Computed values

La4Ni3O10 (space group Cmce) / B3LYP / cell volume per atom 13 Å^3/atom [measured: volume 12.16 Å³/atom (diffraction)]
EuIn2As2 (space group P63/mmc) / revPBE / cell volume per atom 29 Å^3/atom [measured: volume 27.42 Å³/atom (90 K, diffraction)]
Cs2ZnGe3Te8 (space group P212121) / optB86b-vdW / cell volume per atom 36 Å^3/atom [measured: volume 35.86 Å³/atom (293 K, diffraction)]
CaC2 (space group I4/mmm) / revTPSS / cell volume per atom 16 Å^3/atom [measured: CaC2 (P-1): volume 16.32 Å³/atom (diffraction)]
ZrSiS (space group P4/nmm) / LDA / cell volume per atom 16 Å^3/atom [measured: volume 16.86 Å³/atom (diffraction)]
RbBO2 (space group R-3c) / HSE06+D3 / cell volume per atom 16 Å^3/atom [measured: volume 16.12 Å³/atom (293 K, diffraction)]
alpha-TeO2 (space group P41212) / r2SCAN / cell volume per atom 15 Å^3/atom [measured: volume 14.70 Å³/atom (diffraction)]
trirutile MgTa2O6 / RPBE / cell volume per atom 12 Å^3/atom [measured: volume 11.38 Å³/atom (diffraction)]
half-Heusler TiNiSn (space group F-43m) / r²SCAN+D3 / cell volume per atom 17 Å^3/atom [measured: volume 17.47 Å³/atom (diffraction)]
hcp Os / optB86b-vdW / cell volume per atom 14 Å^3/atom [measured: volume 13.99 Å³/atom (diffraction)]
Na2O (space group Fm-3m) / rVV10 / cell volume per atom 14 Å^3/atom [measured: volume 14.25 Å³/atom (diffraction)]
orthorhombic NdFeO3 / HSE06+D3 / cell volume per atom 12 Å^3/atom [measured: volume 11.82 Å³/atom (293 K, diffraction)]
YAuGe (space group P63mc) / LAK / cell volume per atom 22 Å^3/atom [measured: volume 20.52 Å³/atom (diffraction)]
K3B6O10Cl (space group R3m) / r²SCANh / cell volume per atom 13 Å^3/atom [measured: volume 12.99 Å³/atom (296 K, diffraction)]
ZrI3 (space group Pmmn) / PBE / cell volume per atom 49 Å^3/atom [measured: ZrI3 (P63/mcm): volume 37.78 Å³/atom (diffraction)]
B20 PtAl / r²SCAN0 / cell volume per atom 14 Å^3/atom
cubic Laves phase GdFe2 / PBE0 / cell volume per atom 18 Å^3/atom
Ti3GeC2 MAX phase / vdW-DF2 / cell volume per atom 13 Å^3/atom
rock salt LaS (space group Fm-3m) / rVV10 / cell volume per atom 26 Å^3/atom [measured: volume 25.08 Å³/atom (diffraction)]
BaV6O11 (space group P63/mmc) / AM05 / cell volume per atom 10 Å^3/atom
Cs2TeI6 (space group Fm-3m) / HSE06 / cell volume per atom 48 Å^3/atom
BeAl2O4 (space group Pnma) / vdW-DF2 / cell volume per atom 9 Å^3/atom [measured: volume 8.14 Å³/atom (diffraction)]
In4Te3 (space group Pnnm) / HSE06 / cell volume per atom 33 Å^3/atom [measured: volume 31.62 Å³/atom (diffraction)]
HoCoO3 (space group Pnma) / optB86b-vdW / cell volume per atom 10 Å^3/atom [measured: volume 10.27 Å³/atom (diffraction)]
chalcopyrite CdSnAs2 / r²SCAN+D4 / cell volume per atom 28 Å^3/atom
CuSe3Br (space group Pmna) / AM05 / cell volume per atom 26 Å^3/atom [measured: volume 24.80 Å³/atom (diffraction)]
hexagonal Sc3In (space group P63/mmc) / r²SCANh / cell volume per atom 23 Å^3/atom [measured: volume 23.13 Å³/atom (diffraction)]
ErAu2 (space group I4/mmm) / revPBE+D3 / cell volume per atom 20 Å^3/atom [measured: volume 19.94 Å³/atom (diffraction)]
rock-salt TaC (space group Fm-3m) / HSE06+D3 / cell volume per atom 11 Å^3/atom [measured: volume 11.04 Å³/atom (diffraction)]
α-BeH2 (space group Ibam) / HSEsol / cell volume per atom 7 Å^3/atom [measured: volume 8.09 Å³/atom (diffraction)]
ottemannite Sn2S3 (space group Pnma) / PBEsol / cell volume per atom 23 Å^3/atom [measured: volume 23.34 Å³/atom (diffraction)]
Tl2O (space group R-3m) / LDA / cell volume per atom 21 Å^3/atom [measured: volume 22.51 Å³/atom (diffraction)]